{"formula": "AuCu3O2", "sg": "R-3m", "case": "at 2.5 GPa", "xc": "GW (G0W0 from PBE)", "computed smallest direct gap [eV]": 1.018}
{"formula": "Zn4Ta2O9", "sg": "P-3c1", "xc": "HSE06@PBE", "computed smallest direct gap [eV]": 5.141}
{"formula": "zinc-blende GaSb", "xc": "HSE", "computed smallest direct gap [eV]": 0.295, "expt.": "band gap = 0.67 eV (298 K)"}
{"formula": "CdI2", "case": "freestanding sheet", "xc": "rSCAN", "computed smallest direct gap [eV]": 3.099}
{"formula": "tetragonal PbTiO3", "sg": "P4mm", "xc": "HSE", "computed smallest direct gap [eV]": 3.574}
{"formula": "SrSnS3", "sg": "Pnma", "xc": "DFT-LDA", "computed smallest direct gap [eV]": 0.933}
{"formula": "ilmenite-type MgSnO3", "sg": "R-3", "xc": "GGA-PBEsol", "computed smallest direct gap [eV]": 2.955}
{"formula": "In2S3", "sg": "Imm2", "xc": "PBEsol+D3", "computed smallest direct gap [eV]": 0.841, "expt.": "In2S3 (β, I41/amd): smallest direct gap = 2.03 eV (300 K, optical)"}
{"formula": "SnGeSi2O8", "sg": "P3m1", "xc": "GGA-PBEsol", "computed smallest direct gap [eV]": 3.048}
{"formula": "InAl5N6", "sg": "Cm", "case": "-1.5% uniaxial deformation along [100]", "xc": "PBEsol+D3(BJ)", "computed smallest direct gap [eV]": 2.705}
{"formula": "Ge2SeTe", "case": "freestanding sheet, +1.5% in-plane biaxial strain", "xc": "DFT-LDA", "computed smallest direct gap [eV]": 0.595}
{"formula": "orthorhombic GeS", "sg": "Pnma", "xc": "HSE", "computed smallest direct gap [eV]": 1.749, "expt.": "smallest direct gap = 1.6 eV (single crystal, room-temperature absorption)"}
{"formula": "wurtzite ZnSe", "case": "(10-10) plane strained biaxially by +1.2%", "xc": "HSE06@PBE", "computed smallest direct gap [eV]": 2.006, "expt.": "unstrained ZnSe (wurtzite, P63mc): band gap = 2.8 eV"}
{"formula": "Ga2TeSe", "sg": "R3m", "case": "+0.75% uniaxial deformation along [1-100]", "xc": "PBE0@PBE", "remark": "doubtful: the step to a band edge, which was taken from another method's bands, may not hold here", "computed smallest direct gap [eV]": 1.015, "expt.": "GaTe0.5Se0.5 (alloy, monoclinic, C2/m): band gap = 1.8 eV (nanostructure, photoluminescence)"}
{"formula": "Pb3SSeTe", "sg": "P3m1", "xc": "GGA-PBEsol", "computed smallest direct gap [eV]": 0.357}
{"formula": "SnSiSSe3", "case": "sheet, on the lattice of SnGeSSe3", "xc": "r²SCAN", "computed smallest direct gap [eV]": 0.897}
{"formula": "CdHgPBr", "sg": "Pmm2", "case": "P = 2 GPa", "xc": "WC", "computed smallest direct gap [eV]": 1.114}
{"formula": "MgZn4O5", "sg": "I-4m2", "case": "(100) plane strained biaxially by -1.5%", "xc": "GGA-PBE", "computed smallest direct gap [eV]": 1.025, "expt.": "Zn0.8Mg0.2O (alloy, Fm-3m): smallest direct gap = 4.73 eV (film, abstract says band gap)"}
{"formula": "MgZnSe2", "sg": "P3m1", "case": "(0001) plane strained biaxially by -0.8%", "xc": "PBE0@PBE", "computed smallest direct gap [eV]": 3.402}
{"formula": "KYNiO3", "sg": "Imm2", "case": "on the lattice of KYPdO3", "xc": "r²SCAN", "computed smallest direct gap [eV]": 0.445}
{"formula": "MgZnO2", "sg": "R3m", "case": "(0001) plane strained biaxially by +1%", "xc": "HSE06@PBE", "computed smallest direct gap [eV]": 3.305, "expt.": "MgZnO2 (alloy, P63mc): band gap = 4.5 eV (film)"}
{"formula": "LaYAl2O6", "sg": "R32", "case": "(0001) plane strained biaxially by +1.2%", "xc": "r²SCAN", "computed smallest direct gap [eV]": 5.161}
{"formula": "CsLiI2", "sg": "P-3m1", "xc": "GGA-PBE", "computed smallest direct gap [eV]": 3.501}
{"formula": "HfSnO4", "sg": "P21/m", "xc": "GGA-PBEsol", "computed smallest direct gap [eV]": 2.640}
{"formula": "AlTaO4", "sg": "C2/m", "case": "+4.5% [010]/[001] shear strain", "xc": "HSE06@PBE", "computed smallest direct gap [eV]": 6.244}
{"formula": "Ga3AlN4", "sg": "P-43m", "case": "+2% (001) biaxial strain, out-of-plane dimension fixed", "xc": "PBE0@PBE", "computed smallest direct gap [eV]": 3.921, "expt.": "Ga3AlN4 (alloy, P63mc): band gap = 3.95 eV (film, 106 nm, 300 K, spectroscopic ellipsometry)"}
{"formula": "Rb2K3Cl5", "sg": "C2/m", "xc": "GGA-PBEsol", "computed smallest direct gap [eV]": 5.130}
{"formula": "K5NaS3", "sg": "P-62m", "xc": "HSE06@PBE", "computed smallest direct gap [eV]": 2.342}
{"formula": "CaAl2Si2-type BaCd2As2", "sg": "P-3m1", "xc": "HSE", "computed smallest direct gap [eV]": 0.804, "expt.": "band gap = 0.73 eV (powder, photoluminescence)"}
{"formula": "Ga5AlP6", "sg": "P3m1", "case": "+1% biaxial strain in the (0001) plane, other dimensions held", "xc": "HSE06@PBE", "computed smallest direct gap [eV]": 1.979}
{"formula": "B1 SrS", "xc": "GGA-PBE", "computed smallest direct gap [eV]": 2.986, "expt.": "smallest direct gap = 4.83 eV (NaCl type, single crystal, 2 K, direct gap at X point)"}
{"formula": "ZnSiO3", "sg": "C2/m", "case": "+3% uniaxial deformation along [010]", "xc": "HSE06@PBE", "computed smallest direct gap [eV]": 4.543}